{"compound": "Ag₂ScAlS₂Te₂", "space_group": "C2", "system": "using the Ag₂AlGaS₂Te₂ cell parameters", "method": "BLYP", "computed lowest direct band-gap energy E_dir [eV]": 1.506}
{"compound": "AuZn2Ag", "space_group": "P4/mmm", "method": "DFT (r2SCAN)", "mean atomic volume [Å3/atom]": 15.7, "expt.": "AuZn2Ag (Fm-3m): volume 15.60 Å³/atom (diffraction)"}
{"compound": "TiW2NiSi4", "space_group": "Pm", "method": "DFT-PBEsol", "B0 [GPa]": 203}
{"compound": "C₄H₈N₂O₂Se", "space_group": "P1̄", "system": "+3% [010] uniaxial strain", "method": "DSH", "computed band gap [eV]": 5.09}
{"compound": "CsRbK₂Sr₄Bi₄", "space_group": "I4mm", "system": "under biaxial strain of +1.6% in the (001) plane", "method": "MN15-L", "strong-absorption onset (α = 10 μm⁻¹) [eV]": 1.633, "reflectance at 589 nm [%]": 43.89, "index of refraction at 589 nm": 3.962, "imaginary refractive index (589 nm)": 1.903, "index of refraction at 193 nm": 0.899, "imaginary refractive index (193 nm)": 0.837}
{"compound": "Sn₃As₄", "space_group": "P4̄3m", "method": "MACE-MPA-0+D3(BJ) (machine-learned potential)", "mean atomic volume [Å3/atom]": 27.8}
{"compound": "NaLiHfTeO6", "space_group": "R3", "method": "DFT (r2SCAN)", "electron band mass [m_0]": 0.63}
{"compound": "Hf₄N₃", "space_group": "C2/m", "system": "under biaxial strain of -3% in the (001) plane", "method": "DFT-PBEsol", "electronic density of states near the Fermi level (within about 0.2 eV) [states/eV per atom]": 0.313, "strain energy Es [meV/atom]": 33.41, "⟨σ∥⟩ (tension positive) [GPa]": -14.41}
{"compound": "Sc₄SnSe₃", "space_group": "Cmmm", "system": "under biaxial strain of -2.25% in the (010) plane", "method": "DFT (r2SCAN)", "longest Sc bond length in the first coordination shell [Å]": 2.830, "strain along the (010) plane normal [%]": 0.673}
{"compound": "HgSiSe", "space_group": "P3m1", "system": "under 2 GPa", "method": "DFT (LDA)", "electronic density of states near the Fermi level (within about 0.2 eV) [states/eV per atom]": 0.296, "mean carrier speed at the Fermi energy [10⁵ m/s]": 8.577}
{"compound": "BaMoSe₃", "space_group": "P6₃/mmc", "method": "DFT (LDA)", "spin polarization ratio near the Fermi energy [%]": 56.02, "largest atomic spin magnetic moment [Bohr magnetons]": 1.051}
{"compound": "WCo₂Al", "space_group": "Fm3̄m", "method": "hybrid DFT (HSE06)", "computed band gap [eV]": 0.00}
{"compound": "Mn₅Pt₄Au", "space_group": "P4/mmm", "method": "HSE12s", "remark": "not the ground state", "mean atomic volume [Å3/atom]": 15.9}
{"compound": "TiTa₂Fe₃", "space_group": "P4/mmm", "method": "DFT (LDA)", "B0 [GPa]": 244}
{"compound": "FeRh₂Pt₃", "space_group": "P3m1", "method": "optPBE-vdW", "total magnetic moment per atom [μB per atom]": 0.43}
{"compound": "HfRuGa₂", "space_group": "Cmcm", "method": "r2SCAN+rVV10", "remark": "doubtful: it includes the strain energy of another functional's geometry", "ΔHf [eV/atom]": -0.49}
{"compound": "Sn₃Te₄", "space_group": "R3̄m", "method": "r2SCAN+rVV10", "ΔHf [eV/atom]": -0.22}
{"compound": "CaFe₂Si₂", "space_group": "I4/mmm", "system": "-1% [001] uniaxial strain", "method": "DFT (r2SCAN)", "remark": "doubtful", "mean atomic volume [Å3/atom]": 15.6}
{"compound": "Ti₄O₅", "space_group": "I4/m", "system": "under biaxial strain of +1% in the (001) plane", "method": "DFT (LDA)", "electronic density of states near the Fermi level (within about 0.2 eV) [states/eV per atom]": 0.466}
{"compound": "SbGaO₂S", "space_group": "P4mm", "method": "DFT-PBEsol", "hole effective mass mh* harmonically averaged over directions [m_0]": 0.573, "arithmetic mean of the Voigt and Reuss shear moduli [GPa]": 23.56, "modulus of elasticity (Hill average) [GPa]": 65.83, "stiffness matrix element C11 [GPa]": 186.0, "stiffness matrix element C12 [GPa]": 126.0}
{"compound": "Sr₂LuBiO₆", "space_group": "C2/m", "system": "+1.6% (010) biaxial strain, out-of-plane dimension fixed", "method": "DFT (r2SCAN)", "remark": "doubtful", "electron band mass [m_0]": 0.43}
{"compound": "CsAlS2", "space_group": "R-3m", "method": "MACE-MPA-0 (machine-learned potential)", "B0 [GPa]": 50}
{"compound": "BaZrN2", "space_group": "R-3m", "system": "+0.8% biaxial strain in the (10-10) plane", "method": "DFT (r2SCAN)", "mean atomic volume [Å3/atom]": 16.1}
{"compound": "LiTbNiSn", "space_group": "F4̄3m", "method": "PET-OMat-S (machine-learned potential)", "lowest optical phonon frequency at Γ (imaginary shown as negative) [1/cm]": 139.3}
{"compound": "AgC₄N₃", "space_group": "Ima2", "system": "under biaxial strain of +0.8% in the (010) plane", "method": "r2SCAN+D3(BJ)", "remark": "doubtful", "electron band mass [m_0]": 3.51}
{"compound": "Hf₃Nb₂Se₉Te", "space_group": "P3m1", "system": "using the Hf₃V₂Se₉Te cell parameters", "method": "rVV10", "electronic density of states near the Fermi level (within about 0.4 eV) [states/eV per atom]": 0.359}
{"compound": "TiW₃S₇Te", "space_group": "P3m1", "method": "r2SCAN+D3(BJ)", "mean atomic volume [Å3/atom]": 19.0}
{"compound": "Na₆CdSn₂", "space_group": "C2/m", "system": "under biaxial strain of -1% in the (100) plane", "method": "PET-MAD-S 1.6 (machine-learned potential)", "mean atomic volume [Å3/atom]": 28.4}
{"compound": "Li₆Cu₂In", "space_group": "Immm", "system": "using the Cu₂Au₆In cell parameters", "method": "SOGGA11", "remark": "doubtful: it relaxed to a cell whose proportions differ from the given one's by over 8%", "electronic density of states near the Fermi level (within about 0.2 eV) [states/eV per atom]": 0.462}
{"compound": "Pd₃Co₇", "space_group": "C2/m", "method": "HSE03", "total magnetic moment per atom [μB per atom]": 1.48}
{"compound": "Ta₃NbC₄", "space_group": "Fmm2", "method": "PET-OMat-S (machine-learned potential)", "lowest optical phonon frequency at Γ (imaginary shown as negative) [1/cm]": 86.78}
{"compound": "ZrSi₃C₄", "space_group": "Amm2", "method": "MACE-MPA-0 (machine-learned potential)", "ΔHf [eV/atom]": 0.00}